When tetragonal Ba2SnTiO6 (P4/mmm) (ε_[100] = -0.5%, uniaxial) is calculated with PBE, the mean atomic volume is 14 Å³ per atom.
We ran AM05 on trigonal HfMo2N3 (P-3m1) and found that its D(E) averaged from about 0.2 eV below to about 0.2 eV above E_F is 0.491 states/eV per atom.
We ran r2SCAN on tetragonal SiS2 (+1.5% equibiaxial strain in (001), other strain components zero) and found that its strain energy is 1.529 meV/atom and its avg. in-plane stress (+ = tension) is 0.802 GPa.
We ran PET-OMat-S (machine-learned potential) on tetragonal NaAuF4 (I4/mcm) (+2% biaxial strain parallel to (110)) and found that its strain energy is 2.438 meV/atom and its avg. in-plane stress (+ = tension) is 1.249 GPa.
When cubic Ba3SrO4 (Pm-3m) is calculated with PBE0@PBE, the calculated minimum direct band gap is 4.410 eV.
We ran PBE on NbP (I41md) (remark: doubtful: it includes the strain energy of another functional's geometry) and found that its formation energy from the elements is -1.0 eV atom⁻¹.
When monoclinic Os2P2NCl (Pc) (ε_[010] = -0.75%, uniaxial) is calculated with LDA, the mean atomic volume is 14 Å³ per atom.
We ran LDA on orthorhombic PbTiCSn (Pmm2) (under 2 GPa) (remark: doubtful) and found that its average electron speed at the Fermi level is 4.061 10⁵ m/s.
We ran PBEsol on trigonal Cd2AsI (P3m1) (remark: doubtful) and found that its mean atomic volume is 28 Å³ per atom.
When tetragonal ZrOS (P4/nmm) (+1.5% biaxial strain in the (001) plane, other dimensions held) is calculated with r2SCAN, the direction-averaged hole mass m_h (harmonic mean) is 0.497 m_e.
We ran PET-MAD-S 1.6 (machine-learned potential) on orthorhombic In2AlN2As (Imm2) and found that its bulk elastic modulus is 109 GPa.
When wurtzite AlN (P63mc) (-0.5% biaxial strain in the (0001) plane) is calculated with PBEsol, the softest optical mode frequency at q = 0 (negative if unstable) is 233.4 1/cm and the mean high-frequency relative permittivity is 4.552. Experiment gives unstrained AlN (P63mc) an electronic permittivity of 4.6.
When rhombohedral CaAl2HfO6 (R32) is calculated with PBE, the formation energy from the elements is -3.1 eV atom⁻¹.
We ran PBE on rhombohedral GaZnInO4 (R3m) and found that its electron effective mass is 0.17 m_e. Measurements on GaZnInO4 (amorphous) find an electron mass of 0.34 m_e.
When HfPI (P3m1) is calculated with r²SCAN+rVV10, the electron effective mass is 0.74 m_e.
When cubic Mg2SiO4 (Fd-3m) is calculated with r2SCAN, the formation energy from the elements is -3.1 eV atom⁻¹. Experimentally, it has a formation enthalpy of -2133 kJ/mol (γ, 298 K).
We ran SevenNet-0+D3(BJ) (machine-learned potential) on InGa3As4 (Pm) and found that its energy relative to the Cm ordering with 42% unlike pairs is -1.704 meV/atom.
When NbWS4 (P-6m2) (+1% biaxial strain in the (0001) plane) is calculated with PBE+D3(BJ), the softest optical mode frequency at q = 0 (negative if unstable) is 26.84 1/cm.
When trigonal InGaAlP3 (P3m1) is calculated with AM05, the electron effective mass is 0.13 m_e.
We ran r2SCAN on orthorhombic BaSrRu2O6 (Imm2) (-1% biaxial strain parallel to (001)) and found that its magnetic moment per atom is 0.4 Bohr magnetons per atom.
When rhombohedral Zn2SnGeO6 (R3) is calculated with LDA, the mean atomic volume is 10 Å³ per atom.
When trigonal Co3Pd5Ni2 (P3m1) (ε_[11-20] = -1.5%, uniaxial) is calculated with EAM (force field), the strain energy is 1.583 meV/atom and the σ (uniaxial, tension positive) is -2.636 GPa.
We ran PBEsol+D3(BJ) on orthorhombic SnGeO4 (Cmmm) (+2% biaxial strain parallel to (001)) and found that its softest optical mode frequency at q = 0 (negative if unstable) is 69.25 1/cm.
We ran MACE-MPA-0 (machine-learned potential) on hexagonal Y2Si3O9 (P63/mcm) and found that its bulk elastic modulus is 123 GPa.
We ran PET-OMat-S (machine-learned potential) on orthorhombic CrGa4 (Immm) (remark: not the ground state) and found that its softest optical mode frequency at q = 0 (negative if unstable) is -52.00 1/cm.
When cubic Ag2S (Fm-3m) is calculated with rSCAN, the mean atomic volume is 20 Å³ per atom. In experiments on Ag2S (P21/c), the volume is 18.93 Å³/atom (diffraction).
We ran LDA on ZnSiN2 (P21/c) (-0.5% biaxial strain in the (001) plane) and found that its electron effective mass is 0.39 m_e.
When orthorhombic Sn2CSi (Pmm2) is calculated with PBE (remark: doubtful: it relaxed to a cell whose proportions differ from the given one's by over 8%), the mean atomic volume is 21 Å³ per atom.
We ran SevenNet-l3i5 (machine-learned potential) on trigonal Cu2SSe (P3m1) (remark: without LO-TO splitting) and found that its highest phonon wavenumber at q = 0 (without LO–TO splitting) is 349 1/cm.
When tetragonal CuAl3 (P4/mmm) is calculated with MACE-MPA-0 (machine-learned potential), the formation energy from the elements is -0.1 eV atom⁻¹.
We ran r2SCAN on orthorhombic MgZn3Cl8 (Immm) and found that its density ρ is 3.288 g cm⁻³, its mean NN distance is 2.418 angstrom, its cell length a is 7.196 angstrom, its b-axis lattice constant is 8.404 angstrom, its c-axis length is 8.419 angstrom and its average distance from the Cl site to its 3 nearest neighbors is 2.477 angstrom.
When rhombohedral ScTlSe2 (R-3m) (ε_[0001] = -2.4%, uniaxial) is calculated with PET-OMat-S (machine-learned potential), the softest optical mode frequency at q = 0 (negative if unstable) is 48.29 1/cm.